Q: What does DFT-HSE06 give for MnTa3(PO4)6 in P1?
A: The calculated band gap is 3.04 eV.

Task: estimate the DFT-HSE06 result for C8H17B10NO in P21, no. 4.
Answer: calculated band gap 5.37 eV

Q: What does DFT-r2SCAN give for Mg2SbSe in R-3m?
A: The calculated band gap is 0.00 eV.

Q: What does DFT-HSE06 give for LaOsO5 in C2/c, no. 15?
A: The calculated band gap is 1.75 eV.

Q: What does DFT-HSE06 give for PuMnBe2H8 in P-31m, no. 162?
A: The calculated band gap is 2.49 eV.

Q: What does DFT-HSE06 give for Sr3CoSb2O9 in C2/m, no. 12?
A: The calculated band gap is 2.32 eV.

Q: What does DFT-HSE06 give for WTe2 (tungsten ditelluride) in P-6m2, no. 187?
A: The calculated band gap is 1.31 eV.
Experimentally, WTe2 (Pmn21) has a band gap of 0.07 eV (nanostructure, 1 layer, micro-focus laser ARPES at 30-40 K).

Task: estimate the DFT-HSE06 result for Ba2AlPaS6 in Fm-3m.
Answer: calculated band gap 2.30 eV

Q: What does DFT-HSE06 give for Cd(BH4)2 (cadmium borohydride) in P42nm, no. 102?
A: The calculated band gap is 5.16 eV.

Task: estimate the DFT-HSE06 result for Co3RhAs4 in Pm, no. 6.
Answer: calculated band gap 0.00 eV

Task: estimate the DFT-HSE06 result for Co2Pt2O7 in Fd-3m, no. 227.
Answer: calculated band gap 0.00 eV

Q: What does DFT-HSE06 give for ScRu2In in Cm, no. 8?
A: The calculated band gap is 0.00 eV.

Q: What does DFT-HSE06 give for Na3Np3ZrS8 in R-3m, no. 166?
A: The calculated band gap is 1.02 eV.

Task: estimate the DFT-r2SCAN result for ordered Sc3Te0.5Se1.5 in P21/m, no. 11.
Answer: calculated band gap 0.00 eV

Q: What does r2SCAN+U give for UO2 (uranium dioxide) in Fm-3m, no. 225?
A: The calculated band gap is 1.21 eV.
In the lab, it shows a band gap of 1.87 eV (approximate value).

Q: What does DFT-HSE06 give for AcGaO3 in Pm-3m, no. 221?
A: The calculated band gap is 4.94 eV.

Q: What does GW (G0W0@r2SCAN) give for cubic lanthanum gallate?
A: The calculated band gap is 5.04 eV.
When LaGaO3 (orthorhombic perovskite, Pnma) is measured, the band gap is 4.4 eV.

Task: estimate the DFT-HSE06 result for Ag3AuS2 in I4132, no. 214.
Answer: calculated band gap 1.14 eV

Task: estimate the DFT-HSE06 result for Rb2CeNd2Se6 in C2/m, no. 12 (remark: 4f levels left out).
Answer: calculated band gap 2.12 eV

Q: What does DFT-HSE06 give for Rb4OCl in C2/c?
A: The calculated band gap is 0.00 eV.

Task: estimate the r2SCAN+rVV10 result for SrLa5Se8 in I-4, no. 82.
Answer: calculated band gap 0.00 eV

Task: estimate the DFT-HSE06 result for Cs2TlAl3F12 in R-3m, no. 166.
Answer: calculated band gap 6.95 eV

Task: estimate the r2SCAN+rVV10 result for AgTaS3 in P21/m.
Answer: calculated band gap 0.33 eV

Q: What does DFT-HSE06 give for Co2CrS4 in Imma?
A: The calculated band gap is 1.46 eV.

Task: estimate the DFT-r2SCAN result for GeTaS2 in P63/mmc.
Answer: calculated band gap 0.00 eV

Task: estimate the DFT-HSE06 result for TlCu3S3 in Pm-3n, no. 223.
Answer: calculated band gap 0.00 eV

Task: estimate the GW (G0W0@r2SCAN) result for Ba5Sb2O2 in P4/mmm, no. 123.
Answer: calculated band gap 1.26 eV

Task: estimate the DFT-HSE06 result for NaAlW2O8 (sodium aluminum tungstate) in C2/c, no. 15.
Answer: calculated band gap 6.09 eV

Task: estimate the DFT-HSE06 result for GdErO2Se in P3m1, no. 156 (remark: 4f levels left out).
Answer: calculated band gap 3.18 eV

Q: What does r2SCAN+rVV10 give for K3NaU2S6 in C2/m, no. 12?
A: The calculated band gap is 0.00 eV.

Task: estimate the GW (G0W0@r2SCAN) result for Al4SnO7 in Pmn21, no. 31.
Answer: calculated band gap 6.12 eV

Task: estimate the r2SCAN+rVV10 result for C9H9Br2CuN2 in C2/m, no. 12.
Answer: calculated band gap 0.34 eV